DFT results

HISS+SOC predicts that orthorhombic BeCdPo<sub>2</sub> (Pmn2<sub>1</sub>, orthorhombic) has a computed band gap of 0.37 eV.
r²SCAN predicts that orthorhombic PtAu<sub>2</sub>Cu (Cmmm, orthorhombic) has an electron-phonon coupling constant λ of 0.146 and an electrons' mean free path at 300 K of 30.97 nm.
r2SCAN+D3(BJ)+SOC predicts that monoclinic Cs<sub>2</sub>ThCl<sub>4</sub>Br<sub>2</sub> (C2/m, monoclinic) (remark: doubtful) has a hole mass (harmonic mean over directions) of 3.678 m_e.
GGA-PBEsol gives orthorhombic SnS (Pnma, orthorhombic) (at 1.5 GPa) an elastic Debye temperature of 263.7 K. Experiment gives SnS (orthorhombic, Pnma) at ambient pressure a Debye temperature of 270 K (80 K).
PET-MAD-S 1.6 (machine-learned potential) gives Cu₂B₂STeSe₂ (C2) an energy of formation of -0.17 eV/atom.
HSE gives tetragonal WRu<sub>4</sub>Al<sub>3</sub> (I4/mmm, tetragonal) (-1.5% uniaxial strain along [100]) a computed band gap of 0.00 eV.
HSE predicts that Ni2SiO4 (Fd-3m) (+1.6% biaxial strain in the (110) plane, other dimensions held) (remark: without LO-TO splitting) has a top optical phonon of 816 cm-1. In the lab, unstrained Ni2SiO4 (Fd-3m) shows a highest zone-centre phonon of 848 cm⁻¹ (Raman).
r²SCAN predicts that Sr2CuInO3S (P4/nmm) (+1.6% biaxial strain in the (001) plane, other dimensions held) has an energy relative to the unstrained cell of 6.145 meV/atom and a mean in-plane stress, positive in tension of 3.648 GPa.
r²SCAN predicts that orthorhombic Sn<sub>3</sub>PbSi<sub>2</sub> (Imm2, orthorhombic) (+3.6% biaxial strain in the (100) plane) has a lattice constant a of 4.296 Å, a lattice constant b of 4.591 Å, a lattice constant c of 19.57 Å, a density of 5.331 g/cm³, a mean distance to the nearest neighbour of 2.706 Å and a shortest distance from Pb to its first shell of neighbours of 2.759 Å.
HISS predicts that Ge4S3Se3Te2 (P3m1) has a density of states within about 0.4 eV of the Fermi level of 0.307 states/eV per atom.
MACE-MPA-0 (machine-learned potential) predicts that tetragonal V<sub>2</sub>Tl (I4/mmm, tetragonal) (on the lattice of Nb2Tl) has a lowest optical phonon at the zone centre (negative if imaginary) of 68.15 cm⁻¹.
GGA-PBEsol predicts that AgBi3S6 (P-1) (remark: without LO-TO splitting) has a top optical phonon of 332 cm-1.
rVV10 gives rhombohedral MgTe (R-3m, rhombohedral) (+1% uniaxial strain along [11-20]) a volume of 33.5 Å³/atom. Experiment gives unstrained MgTe (P63mc) a volume of 32.42 Å³/atom (diffraction).
MACE-MPA-0 (machine-learned potential) predicts that trigonal La<sub>2</sub>In<sub>2</sub>SiGe<sub>3</sub> (P3m1, trigonal) has an energy of formation of -0.47 eV/atom.
MACE-MPA-0+D3(BJ) (machine-learned potential) predicts that davemaoite (CaSiO<sub>3</sub>) (Pm-3m, cubic) has a volume of 9.2 Å³/atom. When CaSiO3 (P-1) is measured, the volume is 13.36 Å³/atom (diffraction).
GGA-PBEsol gives rhombohedral TaV<sub>2</sub>N<sub>3</sub> (R32, rhombohedral) (on the lattice of TaW2N3) a density of states within about 0.2 eV of the Fermi level of 0.095 states/eV per atom.
GGA-PBEsol gives monoclinic MgZnCd<sub>2</sub>Te<sub>4</sub> (Cm, monoclinic) a bulk modulus of 42 GPa.
vdW-DF3-opt2 predicts that Rb2AuBr (Fm-3m) has a mean electron mass of 0.47 m_e.
r²SCAN gives rhombohedral KRhTe<sub>2</sub> (R-3m, rhombohedral) a mean electron mass of 0.25 m_e.
GGA-PBEsol predicts that tetragonal LaLuNb<sub>2</sub>O<sub>8</sub> (I-4, tetragonal) (remark: doubtful) has a mean electron mass of 3.49 m_e.
rev-vdW-DF2 gives wurtzite-derived Mg<sub>2</sub>PN<sub>3</sub> a volume of 10.9 Å³/atom. In the lab, Mg2PN3 (Cmc21) shows a volume of 10.87 Å³/atom (diffraction).
HSE predicts that Sc2GaN3 (P-3m1) (+1% biaxial strain in the (0001) plane, other dimensions held) has a computed smallest direct gap of 3.232 eV.
GGA-PBEsol gives trigonal YScCS (P-3m1, trigonal) a volume of 16.7 Å³/atom.
MACE-MPA-0 (machine-learned potential) predicts that rhombohedral Ti<sub>2</sub>V<sub>3</sub>Fe (R-3m, rhombohedral) (remark: doubtful: it relaxed to a cell whose proportions differ from the given one's by over 8%; without LO-TO splitting) has a top optical phonon of 212 cm-1.